Simulation summary

LDA predicts that MgPbSSe (R3m) (remark: doubtful: it includes the strain energy of another functional's geometry) has a heat of formation of -0.90 eV atom⁻¹.
PBE gives NbC (F4̄3m, #216) a heat of formation of -0.05 eV atom⁻¹. Measurements on NbC (Fm-3m) find a formation enthalpy of -33.3 kcal/mol.
r²SCAN+SOC predicts that K4ZnCSe (R3m) (remark: doubtful: it includes the strain energy of another functional's geometry) has a heat of formation of -0.10 eV atom⁻¹.
PBE predicts that Ni₂GeSi (P2₁/m, #11) (remark: doubtful: it includes the strain energy of another functional's geometry) has a heat of formation of -0.39 eV atom⁻¹.
rSCAN predicts that Pb2MoWO8 (I-4) (remark: doubtful: it includes the strain energy of another functional's geometry) has a heat of formation of -2.06 eV atom⁻¹.
PBEsol predicts that CuTiO₂ (R3̄m, #166) has a heat of formation of -2.03 eV atom⁻¹.
PBE predicts that V₂MoWO₈ (P1, #1) has a heat of formation of -2.01 eV atom⁻¹.
MACE-MPA-0 (machine-learned potential) gives thortveitite (Sc₂Si₂O₇) (C2/m, #12) a heat of formation of -3.34 eV atom⁻¹.
r²SCAN predicts that Ag3In (P-3m1) has a heat of formation of 0.03 eV atom⁻¹.
PET-OMAD-S (machine-learned potential) predicts that TaNbC₂ (P6̄m2, #187) has a heat of formation of -0.26 eV atom⁻¹.
vdW-DF-C09 predicts that ZrCuSn₂ (P4/nmm, #129) (remark: doubtful: it includes the strain energy of another functional's geometry) has a heat of formation of -0.36 eV atom⁻¹.
PBEsol gives Hf₂GeSi₃N₈ (Cm, #8) (remark: doubtful: it includes the strain energy of another functional's geometry) a heat of formation of -0.95 eV atom⁻¹.
r²SCAN gives PdBr2 (R-3m) (remark: doubtful: it includes the strain energy of another functional's geometry) a heat of formation of -0.34 eV atom⁻¹. Measurements on PdBr2 (P21/c) find a formation enthalpy of -104.2 kJ/mol (298 K).
PBEsol gives B₂AsN (Cm, #8) a heat of formation of -0.18 eV atom⁻¹.
PBEsol predicts that B20 RhGe (P2₁3, #198) has a heat of formation of -0.56 eV atom⁻¹. In experiments on RhGe (Pnma), the formation enthalpy is -110 kJ/mol (by direct synthesis calorimetry).
PBE+D3(BJ) predicts that HfTe3 (P21/m) has a heat of formation of -0.65 eV atom⁻¹.
PET-OMat-S (machine-learned potential) gives AlGa₅P₂As₄ (P1, #1) a heat of formation of -0.38 eV atom⁻¹.
PBE gives YCoO₃ (R3̄c, #167) a heat of formation of -2.38 eV atom⁻¹.
r²SCAN+rVV10 predicts that antifluorite Ir₂P (remark: doubtful: it includes the strain energy of another functional's geometry) has a heat of formation of -0.46 eV atom⁻¹.
PBE+D3 gives an isolated sheet of Mg₂SnBr₆ (C2/m, #12) (1L nanosheet) (remark: doubtful: it includes the strain energy of another functional's geometry) a heat of formation of -1.41 eV atom⁻¹.
PBEsol predicts that Ba4S3O (Pm-3m) has a heat of formation of -2.13 eV atom⁻¹.
revPBE predicts that CdBiS₂Br (C2/m, #12) has a heat of formation of -0.60 eV atom⁻¹.
PBEsol predicts that WO₃ (P2₁/c, #14) has a heat of formation of -2.22 eV atom⁻¹. In experiments on WO3 (yellow, P21/c), the formation enthalpy is -840 kJ/mol (298 K).
PET-OMat-S (machine-learned potential) predicts that rock-salt CsI has a heat of formation of -1.67 eV atom⁻¹. In the lab, CsI (Pm-3m) shows a formation enthalpy of -83.91 kcal/mol (298 K).